Calculated properties

DFT-PBE run on L12 Pd₃Pt finished: ρ_calc = 13.91 g cm⁻³, ⟨dNN⟩ = 2.789 Å, unit-cell edge length a = 3.945 Å, mean distance d_avg of the 12 nearest atoms from the Pd site = 2.789 Å
DFT-PBEsol run on rhombohedral PbSi₃ (R3m) finished: ρ_calc = 4.983 g cm⁻³, ⟨dNN⟩ = 2.426 Å, unit-cell edge length a = 4.076 Å, length of lattice vector c = 20.25 Å, mean distance d_avg of the 4 nearest atoms from the Pb site = 2.604 Å
DFT-r2SCAN run on trigonal SnGe₅Si₂ (P3m1), P3m1 order with 30% unlike pairs finished: ρ_calc = 4.768 g cm⁻³, ⟨dNN⟩ = 2.444 Å, unit-cell edge length a = 4.033 Å, length of lattice vector c = 26.60 Å
DFT-PBEsol run on hexagonal Ti₃Pb (P6₃/mmc) finished: ρ_calc = 8.140 g cm⁻³, ⟨dNN⟩ = 2.877 Å, unit-cell edge length a = 5.903 Å, length of lattice vector c = 4.743 Å, mean distance d_avg of the 12 nearest atoms from the Pb site = 2.953 Å
DFT-PBE run on orthorhombic TaW₆ (Fmmm) finished: ρ_calc = 18.57 g cm⁻³, ⟨dNN⟩ = 2.751 Å, unit-cell edge length a = 3.199 Å, unit-cell edge length b = 4.536 Å, length of lattice vector c = 31.65 Å, mean distance d_avg of the 8 nearest atoms from the Ta site = 2.798 Å
DFT-PBEsol run on rhombohedral manganese monoselenide (R-3m) finished: ρ_calc = 5.978 g cm⁻³, ⟨dNN⟩ = 2.649 Å, unit-cell edge length a = 3.752 Å, length of lattice vector c = 9.153 Å, mean distance d_avg of the 6 nearest atoms from the Se site = 2.649 Å [experiment: MnSe (cubic, Fm-3m): density = 5.45 g/cm³ (298 K)]
DFT-PBE run on cubic Cu₄Zn₄AsP₃ (P-43m), -3% biaxial strain in the (001) plane finished: ρ_calc = 6.118 g cm⁻³, ⟨dNN⟩ = 2.448 Å, shortest center-to-vertex distance in the Cu coordination polyhedron = 2.431 Å, largest Cu–ligand distance in the first coordination shell = 3.075 Å, strain component in the direction normal to (001) = 3.819 %
DFT-PBE run on fcc elemental ruthenium finished: ρ_calc = 12.14 g cm⁻³, ⟨dNN⟩ = 2.694 Å, unit-cell edge length a = 3.810 Å, mean distance d_avg of the 12 nearest atoms from the Ru site = 2.694 Å [experiment: Ru (P63/mmc): density = 12.2 g/cm³ (at STP)]
DFT-PBE run on KLiTaNbO6 (C2) finished: ρ_calc = 4.830 g cm⁻³, ⟨dNN⟩ = 2.045 Å, unit-cell edge length a = 5.307 Å, unit-cell edge length b = 9.683 Å, length of lattice vector c = 5.567 Å, ∠(a, c) of the conventional cell = 91.68 °
DFT-PBEsol run on rhombohedral ZnHgSeTe (R3m) finished: ρ_calc = 6.904 g cm⁻³, ⟨dNN⟩ = 2.608 Å, unit-cell edge length a = 4.302 Å, length of lattice vector c = 42.55 Å, mean distance d_avg of the 4 nearest atoms from the Zn site = 2.606 Å
DFT-r2SCAN run on tetragonal BaCaSn₂O₆ (P4/mmm) finished: ρ_calc = 6.252 g cm⁻³, ⟨dNN⟩ = 2.194 Å, unit-cell edge length a = 4.080 Å, length of lattice vector c = 8.152 Å, mean distance d_avg of the 12 nearest atoms from the Ca site = 2.843 Å
DFT-PBEsol run on FeS (P63/mmc) finished: ρ_calc = 6.212 g cm⁻³, ⟨dNN⟩ = 2.276 Å, unit-cell edge length a = 3.287 Å, length of lattice vector c = 5.023 Å, mean distance d_avg of the 8 nearest atoms from the Fe site = 2.335 Å [experiment: FeS (phase not stated): density = 4.6 g/cm³ (293 K)]
DFT-PBEsol run on tetragonal NaInTe₂ (I4/mcm) finished: ρ_calc = 5.425 g cm⁻³, ⟨dNN⟩ = 2.987 Å, unit-cell edge length a = 8.219 Å, length of lattice vector c = 7.124 Å, mean distance d_avg of the 4 nearest atoms from the In site = 2.822 Å [experiment: a = 8.33, c = 7.27 Å (diffraction)]
DFT-PBEsol run on cubic LiLaTiNbO₆ (F-43m) finished: ρ_calc = 5.312 g cm⁻³, ⟨dNN⟩ = 2.107 Å, unit-cell edge length a = 7.821 Å, mean distance d_avg of the 12 nearest atoms from the Li site = 2.765 Å
DFT-r2SCAN run on S (P3121) finished: ρ_calc = 1.941 g cm⁻³, ⟨dNN⟩ = 2.061 Å, length of lattice vector c = 4.380 Å, mean distance d_avg of the 2 nearest atoms from the S site = 2.061 Å [experiment: S (α (orthorhombic), Fddd): density = 2.086 g/cm³ (298 K)]
rVV10 run on SnBiSbSe4 (R3m) finished: ρ_calc = 6.278 g cm⁻³, ⟨dNN⟩ = 2.946 Å, unit-cell edge length a = 4.216 Å, length of lattice vector c = 39.45 Å, average Se-site bond length (first coordination sphere) = 3.010 Å
DFT-PBE run on orthorhombic In₂GaB₂Sb₅ (Imm2) finished: ρ_calc = 5.732 g cm⁻³, ⟨dNN⟩ = 2.468 Å, unit-cell edge length a = 4.178 Å, unit-cell edge length b = 21.16 Å, length of lattice vector c = 6.092 Å, mean distance d_avg of the 4 nearest atoms from the B site = 2.373 Å
DFT-PBE run on cubic NaTl₂Bi (Fm-3m) finished: ρ_calc = 8.603 g cm⁻³, ⟨dNN⟩ = 3.425 Å, unit-cell edge length a = 7.909 Å, mean distance d_avg of the 8 nearest atoms from the Na site = 3.425 Å
DFT-PBEsol run on Pb6SiO8 (P63mc) finished: ρ_calc = 7.881 g cm⁻³, ⟨dNN⟩ = 2.005 Å, unit-cell edge length a = 7.470 Å, length of lattice vector c = 12.20 Å, mean distance d_avg of the 2 nearest atoms from the Pb site = 2.184 Å
DFT-PBE run on Mg3Y2As4 (P-43m), -0.75% biaxial strain in the (001) plane finished: ρ_calc = 3.489 g cm⁻³, ⟨dNN⟩ = 2.741 Å, shortest center-to-vertex distance in the Y coordination polyhedron = 2.718 Å, largest Y–ligand distance in the first coordination shell = 2.824 Å, strain component in the direction normal to (001) = 0.663 %
DFT-PBEsol run on tetragonal ZrNi (P4/mmm), at 7.5 GPa finished: ρ_calc = 8.206 g cm⁻³, ⟨dNN⟩ = 2.701 Å, d_min(Ni–any atom) = 2.701 Å
rev-vdW-DF2 run on SnGe3Te4 (Pm) finished: ρ_calc = 6.052 g cm⁻³, ⟨dNN⟩ = 2.814 Å, unit-cell edge length a = 4.576 Å, unit-cell edge length b = 4.266 Å, length of lattice vector c = 11.91 Å, ∠(a, c) of the conventional cell = 91.07 °
DFT-PBE run on KBiO3 (R-3c) finished: ρ_calc = 6.369 g cm⁻³, ⟨dNN⟩ = 2.264 Å, unit-cell edge length a = 6.056 Å, length of lattice vector c = 14.59 Å, mean distance d_avg of the 3 nearest atoms from the K site = 2.712 Å
PBE+D3(BJ) run on orthorhombic ScAl₂B₃N₆ (Amm2) finished: ρ_calc = 3.212 g cm⁻³, ⟨dNN⟩ = 1.621 Å, unit-cell edge length a = 4.988 Å, unit-cell edge length b = 2.820 Å, length of lattice vector c = 15.83 Å, mean distance d_avg of the 3 nearest atoms from the Sc site = 1.916 Å
DFT-PBEsol run on cubic yttrium hexaboride (Pm-3m) finished: ρ_calc = 3.767 g cm⁻³, ⟨dNN⟩ = 1.817 Å, unit-cell edge length a = 4.077 Å, mean distance d_avg of the 24 nearest atoms from the Y site = 2.995 Å [experiment: density = 3.72 g/cm³ (cubic, theoretical density), a = 4.08 Å (CaB6 type)]
DFT-r2SCAN run on L11 PtCu, at 12 GPa finished: ρ_calc = 16.52 g cm⁻³, ⟨dNN⟩ = 2.605 Å, d_min(Pt–any atom) = 2.605 Å [experiment: PtCu (hongshiite, R-3m) at ambient pressure: density = 15.75 g/cm³]
DFT (LDA) run on tetragonal HfZrSe₄ (P-4m2) finished: ρ_calc = 7.184 g cm⁻³, ⟨dNN⟩ = 2.641 Å, unit-cell edge length a = 4.539 Å, length of lattice vector c = 6.570 Å, average Se-site bond length (first coordination sphere) = 3.011 Å
DFT-PBEsol run on HgZn5S6 (P3m1) finished: ρ_calc = 4.957 g cm⁻³, ⟨dNN⟩ = 2.329 Å, unit-cell edge length a = 3.830 Å, length of lattice vector c = 18.98 Å, mean distance d_avg of the 4 nearest atoms from the Hg site = 2.497 Å
DFT-PBE run on tetragonal W₄BO (I-4m2) finished: ρ_calc = 16.60 g cm⁻³, ⟨dNN⟩ = 2.173 Å, unit-cell edge length a = 4.354 Å, length of lattice vector c = 8.041 Å, mean distance d_avg of the 6 nearest atoms from the O site = 2.183 Å
DFT-r2SCAN run on epsilon-iron monosilicide (P2₁3) finished: ρ_calc = 6.524 g cm⁻³, ⟨dNN⟩ = 2.257 Å, unit-cell edge length a = 4.405 Å, mean distance d_avg of the 7 nearest atoms from the Fe site = 2.363 Å [experiment: density = 6.1 g/cm³ (300 K), a = 4.495 Å]
DFT-PBE run on MgCdZn2O4 (P3m1), P3m1 order with 10% unlike pairs finished: ρ_calc = 5.127 g cm⁻³, ⟨dNN⟩ = 2.016 Å, unit-cell edge length a = 3.358 Å, length of lattice vector c = 21.99 Å
DFT-PBEsol run on Lu3InN4 (C2/c) finished: ρ_calc = 11.13 g cm⁻³, ⟨dNN⟩ = 2.320 Å, unit-cell edge length a = 11.46 Å, unit-cell edge length b = 6.657 Å, length of lattice vector c = 5.765 Å, ∠(a, c) of the conventional cell = 109.3 °